LaVO4 (P21/c) | HSEsol | theoretical lowest direct bandgap 5.40 eV
BaMgF4 (Cmc21) | vdW-DF2, Reuss's bound, as under hydrostatic pressure | compression modulus 55 GPa [measured: bulk modulus 60.65 GPa (orthorhombic, 293 K, adiabatic, Hill average of measured single-crystal constants, ultrasonic pulse)]
powellite (CaMoO4) | RPBE | optical dielectric constant 3.69
Mg2GeSe4 (No. 62) | DFT-HSE06 | volume per atom 24.0 Å³/atom
Ca2AlTaO6 (No. 14) | B3LYP | theoretical lowest direct bandgap 6.24 eV
diamond cubic Si (Fd-3m) | LAK (remark: without LO-TO splitting) | highest-frequency Γ mode without LO–TO splitting 524 cm^-1 [measured: highest zone-centre phonon 521 cm⁻¹ (at room temperature, by Raman spectroscopy)]
KPb2Cl5 (No. 14) | DFT-r2SCAN (remark: it relaxed far from the starting structure) | cell parameter a 8.880 Å | cell length b 7.989 Å | c lattice constant 12.574 Å | β angle 89.91 deg
NdVO4 (No. 141) | BEEF-vdW | volume per atom 15.0 Å³/atom [measured: volume 14.39 Å³/atom (diffraction)]
Li3NiCoMnO6 (C2) | r2SCAN+U, harmonic (remark: with Born charges and ε∞ in PBEsol+U) | highest zone-center phonon frequency with LO-TO splitting 663 cm^-1
Ag2PdO2 (No. 71) | PBE0 | volume per atom 13.9 Å³/atom [measured: volume 13.56 Å³/atom (diffraction)]
Co3Al2Si3O12 (Ia-3d) | rev-vdW-DF2 | volume per atom 9.5 Å³/atom [measured: volume 9.41 Å³/atom (diffraction)]
inverse spinel CoGa2O4 (No. 74) | HSE06+D3 | theoretical energy gap 2.71 eV [measured: CoGa2O4 (spinel, Fd-3m): band gap 3.55 eV]
rock-salt TmTe (Fm-3m), 4f electrons in the valence | HSEsol | compression modulus 41 GPa [measured: bulk modulus 46 GPa]
spinel MnFe2O4 (No. 227) | DFT-r2SCAN | E_f -1.79 eV/atom [measured: formation enthalpy -1228.8 kJ/mol, or -1.8194 eV/atom (cubic, 298 K)]
Cu2CoSnS4 (I-42m) | r2SCAN+rVV10 (remark: in its own antiferromagnetic order) | net magnetization 0.00 μ_B/atom
cubic Cs2NaFeCl6 | revPBE | spin magnetic moment of Fe 3.90 μ_B [measured: ordered moment 3.4 μB (for Fe, 1.5 K, neutron powder diffraction)]